Simulation summary

formula; space group; system; method; remark; result; measured
In3Ga3As2Sb4; Pmm2; -; HSE06; doubtful: it includes the strain energy of another functional's geometry; heat of formation -0.3 eV/atom; -
inverse spinel Mg₂TiO₄; No. 74; -; PET-OMAD-S (machine-learned potential); -; atomic volume 11 A^3/atom; -
Hf₄CB₃; No. 221; -; HSE06; -; atomic volume 14 A^3/atom; -
tetragonal MgF₂; -; -; PBEsol; -; "lattice parameter a 4.625 Å; c lattice constant 3.055 Å; ρ 3.166 g/cm³; mean nearest-neighbour distance 1.984 Å; smallest first-neighbour distance of fluorine 1.984 Å; longest center-to-vertex distance in the F coordination polyhedron 1.997 Å"; a = 4.62, c = 3.05 Å (rutile), density 3.15 g/cm³ (sellaite, 298 K)
ordered Y₂Zr₀.₅Ti₀.₅Zn₃; No. 12; -; r2SCAN; -; DOS spin polarization near E_F 1.02 %; -
LaYAl₂; No. 123; -; HISS; -; "electronic DOS in a window of about ±0.2 eV centered on the Fermi energy 0.332 states/eV per atom; isotropic shear modulus μ (Hill approximation) 42.35 GPa; Hill-averaged Young's modulus 102.9 GPa; elastic constant C11 84.49 GPa; elastic constant C12 48.51 GPa; elastic constant C13 44.89 GPa"; -
alpha-Ga₂O₃; -; -; r2SCAN; -; "lowest zone-centre optic mode frequency (negative when imaginary) 157.7 1/cm; average high-frequency dielectric constant 4.005; static refractive index n(0) averaged over directions 2.001; n_e − n_o -0.030"; "electronic permittivity 3.69 (α, corundum); Ga2O3 (R-3c): refractive index 2.01 (film, 269 nm, at 633 nm, spectroscopic ellipsometry)"
LaAuCuGa; No. 160; -; MACE-MPA-0 (machine-learned potential); without LO-TO splitting; top zone-centre optical mode 172 1/cm; -
Y₃As₂Bi; No. 164; +1.6% biaxial strain in the (0001) plane, other dimensions held; r2SCAN; -; "electronic DOS in a window of about ±0.2 eV centered on the Fermi energy 0.144 states/eV per atom; strain energy E_s 6.980 meV/atom; mean biaxial stress (tension positive) 2.515 GPa"; -
Ag₃TaSSe₃; No. 160; -; PBEsol; -; incompressibility 26 GPa; -
In₅GaP₆; No. 156; -; GFN1-xTB (tight binding); -; "elastic constant C44 21.60 GPa; ν_H 0.332; hardness (Vickers, empirical estimate) 3.947 GPa; polycrystalline P-wave velocity 4.831 km s⁻¹; transverse wave speed c_T in a polycrystalline solid 2.424 km s⁻¹; Θ_D (elastic) 273.9 K"; -
Ti₄AuSiN₂; No. 187; -; HSE06; -; lowest zone-centre optic mode frequency (negative when imaginary) 83.51 1/cm; -
Cu₂CdGeSe₃Te; No. 8; +1% uniaxial strain along [010]; r2SCAN; -; atomic volume 24 A^3/atom; -
AgTlSiSe₄; No. 82; -; r2SCAN; doubtful; directionally averaged hole effective mass (harmonic mean) 0.406 m0; -
ScHf₃Zr₂; No. 189; -; PET-OMat-S (machine-learned potential); without LO-TO splitting; top zone-centre optical mode 210 1/cm; -
Sc₃GaAl₂N₆; No. 164; -; r2SCAN; -; average electron effective mass 0.43 m0; -
Ga2AlInN2As2; Pm; -; r2SCAN; -; "average distance between Al and its 3 nearest neighbours 1.992 Å; average distance between In and its 3 nearest neighbours 2.222 Å"; -
Cu₂SiO₄; No. 122; +1.6% biaxial strain in the (001) plane, other dimensions held; MS-B86bl; -; "electronic DOS in a window of about ±0.4 eV centered on the Fermi energy 0.389 states/eV per atom; DOS spin polarization near E_F -68.78 %; highest spin magnetic moment among all atomic sites 0.702 μB"; -
ZrSe; P4/nmm; on the lattice of ZrS; mBEEF; doubtful; mean Fermi velocity ⟨v_F⟩ 4.054 10⁵ m/s; -
Sr₂CN₂F₂; No. 164; -1% uniaxial strain along [1-100]; HSE06; -; calculated E_gap 5.0 eV; -
AgAlSe2; P3m1; +1% uniaxial strain along [1-100]; r2SCAN; -; "strain energy E_s 0.500 meV/atom; tension-positive uniaxial stress 0.781 GPa"; -
Ag4ZrTe3S; Cm; -; PBEsol; -; "directionally averaged hole effective mass (harmonic mean) 0.761 m0; isotropic shear modulus μ (Hill approximation) 17.63 GPa; Hill-averaged Young's modulus 47.12 GPa; ν_H 0.337; polycrystalline P-wave velocity 3.348 km s⁻¹"; -
KSnSeS₂; No. 1; -; PBEsol; -; heat of formation -0.7 eV/atom; -
Mg₅InZn; No. 123; -; r2SCAN; -; atomic volume 22 A^3/atom; -